Calculated properties

Within SevenNet-0 (machine-learned potential), NbNCl (space group Pmn2₁) is found to have a wavenumber of the lowest-lying optical phonon at the Brillouin zone centre (negative if imaginary) of 39.64 1/cm.

Measurements on unstrained FePd3 (Cu3Au type (L1_2), Pm-3m) find a saturation moment per atom of 0.975 μB. Within DFT-PBEsol, L12 FePd₃ ((110) in-plane biaxial strain of +0.8%) is found to have a magnetic moment per atom of 1.08 μ_B/atom.

Within RPBE+D3+SOC, a sheet of GaSe is found to have an IP of 5.72 eV.

Within DFT (LDA), Ga₂PAs (space group R3m) (at the lattice parameters of In₂PAs) is found to have a wavenumber of the lowest-lying optical phonon at the Brillouin zone centre (negative if imaginary) of 76.97 1/cm.

face-centered cubic niobium was studied in PW91, where its mean density of states in a window of roughly ±0.2 eV centred on E_F equals 1.478 states/eV per atom and its mean carrier speed at the Fermi energy equals 5.214 10⁵ m/s.

Within GFN1-xTB (tight binding), GeSi₅ (space group I-4m2) ((001) in-plane biaxial strain of -2.25%) (remark: without LO-TO splitting) is found to have a highest optical phonon frequency at Γ of 456 1/cm.

BaLaRu₂O₆ (space group Fm-3m) was studied in hybrid DFT (HSE06), where its magnetic moment per atom equals 0.30 μ_B/atom.

Within DFT-PBEsol, a freestanding sheet of PbFI (under an in-plane biaxial strain of +1.5%) is found to have a theoretical band-gap energy of 2.25 eV.

Fe₃Co₂ (space group C2/m) ((010) in-plane biaxial strain of +1%) was studied in DFT-PBE, where its length of lattice vector a equals 9.074 Å, its unit cell dimension b equals 2.802 Å, its unit cell dimension c equals 6.409 Å, its theoretical density equals 8.180 g/cm³, its mean nearest-neighbour distance equals 2.458 Å and its shortest Co–neighbor distance in the first coordination shell equals 2.457 Å.

CoCu (space group P63/mmc) (+1.5% biaxial strain in the (0001) plane) was studied in DFT (LDA), where its mean density of states in a window of roughly ±0.2 eV centred on E_F equals 0.987 states/eV per atom, its mean carrier speed at the Fermi energy equals 3.203 10⁵ m/s, its spin polarisation of the electronic states near the Fermi level equals -67.55 % and its highest spin moment of any atom equals 1.597 Bohr magnetons.

In the lab, SiRu (P213) shows a band gap of 0.31 eV (activated resistivity). Within LDA (VWN), CsCl-type SiRu (space group Pm-3m) is found to have a theoretical band-gap energy of 0.00 eV.

MgScS₂I (space group I-4m2) ((001) in-plane biaxial strain of +0.75%) was studied in DFT-PBEsol, where its total energy per atom referenced to zero strain equals 0.431 meV/atom and its mean biaxial stress (tension positive) equals 0.384 GPa.

CsSb₂Se₄ (space group P-1) was studied in DFT (r2SCAN), where its electron band mass equals 0.54 m_0.

1H-CaAlSi ((0001) in-plane biaxial strain of +0.5%) was studied in DFT (r2SCAN), where its wavenumber of the lowest-lying optical phonon at the Brillouin zone centre (negative if imaginary) equals 119.3 1/cm.

In₄AlP₅ (space group R3m) ((10-10) in-plane biaxial strain of -1.2%) was studied in PET-OMat-S (machine-learned potential), where its atomic volume equals 24.9 Å³ per atom.

Fe₃Pt₄Ni₅ (space group Pmmm) (+2.4% strain applied along the [001] axis) was studied in PW91, where its mean density of states in a window of roughly ±0.4 eV centred on E_F equals 0.923 states/eV per atom, its spin polarisation of the electronic states near the Fermi level equals -49.42 % and its highest spin moment of any atom equals 2.966 Bohr magnetons.

HgSe₂ (space group Pa-3) was studied in DFT-PBE, where its theoretical band-gap energy equals 0.00 eV.

Within DFT (LDA), GaAl₃O₆ (space group R-3) ((0001) in-plane biaxial strain of -1%) is found to have an atomic volume of 9.0 Å³ per atom.

Within DFT-PBEsol, a freestanding sheet of SrZrTe₆ (under an in-plane biaxial strain of +1.5%) is found to have a mean nearest-neighbour distance of 3.088 Å, a separation of the outermost nuclei along the surface normal of 9.061 Å, a shortest Zr–neighbor distance in the first coordination shell of 2.941 Å and a distance from zirconium to the furthest atom in its first coordination sphere of 3.216 Å.

When Si3N4 (P63/m) is measured, the electronic permittivity is 4. Within DFT-PBEsol, beta-silicon nitride is found to have a wavenumber of the lowest-lying optical phonon at the Brillouin zone centre (negative if imaginary) of 174.8 1/cm and a mean clamped-ion dielectric constant of 4.269.

TiV₂NbO₈ (space group C2/m) ((010) in-plane biaxial strain of -1%) was studied in PET-OMat-S (machine-learned potential), where its atomic volume equals 11.0 Å³ per atom.

Within DFT-PBE, MgHgZn₂Te₄ (space group P-4m2) (-1.5% strain applied along the [100] axis) is found to have a theoretical band-gap energy of 0.61 eV.

K₃SbTe₄ (space group R3c) (-1.6% strain applied along the [11-20] axis) was studied in DFT-PBE, where its unit cell dimension c equals 14.90 Å, its theoretical density equals 3.836 g/cm³, its mean nearest-neighbour distance equals 3.052 Å, its shortest Te–neighbor distance in the first coordination shell equals 2.767 Å, its distance from tellurium to the furthest atom in its first coordination sphere equals 2.775 Å and its mean transverse normal strain equals 0.660 %.

Within DFT (LDA), Cu2CdO4 (space group R3m) (remark: doubtful) is found to have an E_f of -0.79 eV per atom.